{"compound": "Zn2Pt2La", "space_group": "No. 139", "method": "r²SCAN", "ħω_p [eV]": 5.2, "r.m.s. band velocity at the Fermi level [×10⁶ m/s]": 0.70, "total density of states at EF (spin up + spin down) [per eV per atom]": 0.41, "electron-phonon coupling parameter λep": 0.49, "electron–phonon transport coupling constant λtr": 0.47, "phonon energy ħω where cumulative λtr(ω) reaches λtr/2 [meV]": 7.0}
{"compound": "Zn2PtSc3", "space_group": "No. 164", "method": "r²SCAN", "a-axis plasma energy [eV]": 4.3, "c-axis plasma frequency [eV]": 3.6}
{"compound": "HfZrC2", "space_group": "R-3m", "method": "r²SCAN", "ħω_p [eV]": 3.4, "r.m.s. band velocity at the Fermi level [×10⁶ m/s]": 0.69, "ω_log [meV]": 40, "Allen–Dynes root-mean-square phonon frequency ω2 [meV]": 51, "electron-phonon coupling constant λ times mean square phonon energy [meV²]": 500, "energy below which phonons contribute 50% of the EPC constant λ [meV]": 56}
{"compound": "Pd2BaP2", "space_group": "No. 123", "method": "r²SCAN", "ħω_p [eV]": 4.5, "r.m.s. band velocity at the Fermi level [×10⁶ m/s]": 0.90, "total density of states at EF (spin up + spin down) [per eV per atom]": 0.20, "electron-phonon coupling parameter λep": 0.33, "electron–phonon transport coupling constant λtr": 0.31, "phonon energy ħω where cumulative λtr(ω) reaches λtr/2 [meV]": 12}
{"compound": "Sn2IrCa", "space_group": "No. 63", "method": "r²SCAN", "ħω_p [eV]": 4.0, "r.m.s. band velocity at the Fermi level [×10⁶ m/s]": 0.63, "ω_log [meV]": 12, "Allen–Dynes root-mean-square phonon frequency ω2 [meV]": 15, "electron-phonon coupling constant λ times mean square phonon energy [meV²]": 70, "energy below which phonons contribute 50% of the EPC constant λ [meV]": 13}
{"compound": "alpha-pentatantalum trisilicide", "space_group": "No. 140", "method": "PBEsol with spin–orbit coupling", "a-axis plasma energy [eV]": 1.8, "c-axis plasma frequency [eV]": 2.4}
{"compound": "Ir3WTi4", "space_group": "No. 139", "method": "r²SCAN", "ħω_p [eV]": 3.9, "r.m.s. band velocity at the Fermi level [×10⁶ m/s]": 0.41, "total density of states at EF (spin up + spin down) [per eV per atom]": 0.52, "electron-phonon coupling parameter λep": 0.46, "electron–phonon transport coupling constant λtr": 0.47, "phonon energy ħω where cumulative λtr(ω) reaches λtr/2 [meV]": 13}
{"compound": "Heusler SnCuRh2", "space_group": "No. 225", "method": "PBEsol with spin–orbit coupling", "ħω_p [eV]": 4.9, "r.m.s. band velocity at the Fermi level [×10⁶ m/s]": 0.56, "ω_log [meV]": 13, "Allen–Dynes root-mean-square phonon frequency ω2 [meV]": 17, "electron-phonon coupling constant λ times mean square phonon energy [meV²]": 28, "energy below which phonons contribute 50% of the EPC constant λ [meV]": 14}
{"compound": "Al2Co2Ge", "space_group": "No. 164", "method": "r²SCAN", "ħω_p [eV]": 4.8, "r.m.s. band velocity at the Fermi level [×10⁶ m/s]": 0.45, "total density of states at EF (spin up + spin down) [per eV per atom]": 0.57, "electron-phonon coupling parameter λep": 0.22, "electron–phonon transport coupling constant λtr": 0.24, "phonon energy ħω where cumulative λtr(ω) reaches λtr/2 [meV]": 24}
{"compound": "Ru2BaGe2", "space_group": "No. 70", "method": "r²SCAN", "ħω_p [eV]": 1.7, "r.m.s. band velocity at the Fermi level [×10⁶ m/s]": 0.26, "ω_log [meV]": 14, "Allen–Dynes root-mean-square phonon frequency ω2 [meV]": 19, "electron-phonon coupling constant λ times mean square phonon energy [meV²]": 70, "energy below which phonons contribute 50% of the EPC constant λ [meV]": 14}
{"compound": "Rh3La7", "space_group": "No. 186", "measured": "electron–phonon coupling constant = 0.64 (by McMillan's formula, McMillan formula from Tc and heat-capacity Debye temperature)", "method": "r²SCAN", "ħω_p [eV]": 1.9, "r.m.s. band velocity at the Fermi level [×10⁶ m/s]": 0.21, "total density of states at EF (spin up + spin down) [per eV per atom]": 0.96, "electron-phonon coupling parameter λep": 0.87, "electron–phonon transport coupling constant λtr": 0.86, "phonon energy ħω where cumulative λtr(ω) reaches λtr/2 [meV]": 7.1}
{"compound": "Bi3Se4", "space_group": "No. 166", "method": "PBEsol with spin–orbit coupling", "a-axis plasma energy [eV]": 3.3, "c-axis plasma frequency [eV]": 2.4}
{"compound": "InCuLa", "space_group": "No. 189", "method": "r²SCAN", "ħω_p [eV]": 2.6, "r.m.s. band velocity at the Fermi level [×10⁶ m/s]": 0.34, "ω_log [meV]": 9.6, "Allen–Dynes root-mean-square phonon frequency ω2 [meV]": 11, "electron-phonon coupling constant λ times mean square phonon energy [meV²]": 45, "energy below which phonons contribute 50% of the EPC constant λ [meV]": 9.7}
{"compound": "Ru2YSi2", "space_group": "No. 139", "method": "r²SCAN", "ħω_p [eV]": 4.7, "r.m.s. band velocity at the Fermi level [×10⁶ m/s]": 0.58, "ω_log [meV]": 21, "Allen–Dynes root-mean-square phonon frequency ω2 [meV]": 27, "electron-phonon coupling constant λ times mean square phonon energy [meV²]": 210, "energy below which phonons contribute 50% of the EPC constant λ [meV]": 18}
{"compound": "Zr6Bi2P", "space_group": "P-62m", "method": "PBEsol with spin–orbit coupling", "ħω_p [eV]": 2.2, "r.m.s. band velocity at the Fermi level [×10⁶ m/s]": 0.22, "ω_log [meV]": 14, "Allen–Dynes root-mean-square phonon frequency ω2 [meV]": 18, "electron-phonon coupling constant λ times mean square phonon energy [meV²]": 200, "energy below which phonons contribute 50% of the EPC constant λ [meV]": 16}
{"compound": "YPtP", "space_group": "P-6m2", "method": "r²SCAN", "a-axis plasma energy [eV]": 4.3, "c-axis plasma frequency [eV]": 4.2}
{"compound": "Hf2S (dihafnium sulfide)", "space_group": "No. 194", "method": "r²SCAN", "a-axis plasma energy [eV]": 3.0, "c-axis plasma frequency [eV]": 3.0}
{"compound": "L12 ZrIr3", "space_group": "Pm-3m", "method": "r²SCAN", "ħω_p [eV]": 6.3, "r.m.s. band velocity at the Fermi level [×10⁶ m/s]": 0.64, "total density of states at EF (spin up + spin down) [per eV per atom]": 0.58, "electron-phonon coupling parameter λep": 0.32, "electron–phonon transport coupling constant λtr": 0.32, "phonon energy ħω where cumulative λtr(ω) reaches λtr/2 [meV]": 17}
{"compound": "EuCu4P3", "space_group": "P4/mmm", "method": "GGA-PBEsol", "majority-spin plasma energy [eV]": 2.4, "majority-spin electron–phonon coupling constant λ": 0.10, "spin-resolved λtr for the majority channel": 0.12, "Drude plasma energy ħω_p in the minority-spin channel [eV]": 2.7, "density of states at the Fermi energy in the minority spin channel [per eV per atom]": 0.14, "EPC constant λ for minority-spin electrons": 0.39}
{"compound": "Sc5SeS4", "space_group": "No. 166", "method": "r²SCAN", "ħω_p [eV]": 4.9, "r.m.s. band velocity at the Fermi level [×10⁶ m/s]": 0.54, "total density of states at EF (spin up + spin down) [per eV per atom]": 0.58, "electron-phonon coupling parameter λep": 0.84, "electron–phonon transport coupling constant λtr": 1.09, "phonon energy ħω where cumulative λtr(ω) reaches λtr/2 [meV]": 15}
{"compound": "Cu4Zr3Si4", "space_group": "No. 71", "method": "r²SCAN", "ħω_p [eV]": 3.5, "r.m.s. band velocity at the Fermi level [×10⁶ m/s]": 0.40, "total density of states at EF (spin up + spin down) [per eV per atom]": 0.44, "electron-phonon coupling parameter λep": 0.46, "electron–phonon transport coupling constant λtr": 0.50, "phonon energy ħω where cumulative λtr(ω) reaches λtr/2 [meV]": 17}
{"compound": "HgPdLa", "space_group": "No. 189", "method": "r²SCAN", "ħω_p [eV]": 3.5, "r.m.s. band velocity at the Fermi level [×10⁶ m/s]": 0.39, "total density of states at EF (spin up + spin down) [per eV per atom]": 0.71, "electron-phonon coupling parameter λep": 0.53, "electron–phonon transport coupling constant λtr": 0.53, "phonon energy ħω where cumulative λtr(ω) reaches λtr/2 [meV]": 9.4}
{"compound": "Bi3RhMn", "space_group": "No. 65", "method": "GGA-PBEsol", "plasma energy of the carriers of each spin [eV]": 1.8, "per-spin electronic density of states D(EF) [per eV per atom]": 0.22, "electron-phonon coupling strength for carriers of either spin": 0.54, "transport electron-phonon coupling constant for each spin channel": 0.53}
{"compound": "CaCo2Si2", "space_group": "I4/mmm", "method": "r²SCAN", "ħω_p [eV]": 4.1, "r.m.s. band velocity at the Fermi level [×10⁶ m/s]": 0.56, "ω_log [meV]": 27, "Allen–Dynes root-mean-square phonon frequency ω2 [meV]": 32, "electron-phonon coupling constant λ times mean square phonon energy [meV²]": 180, "energy below which phonons contribute 50% of the EPC constant λ [meV]": 27}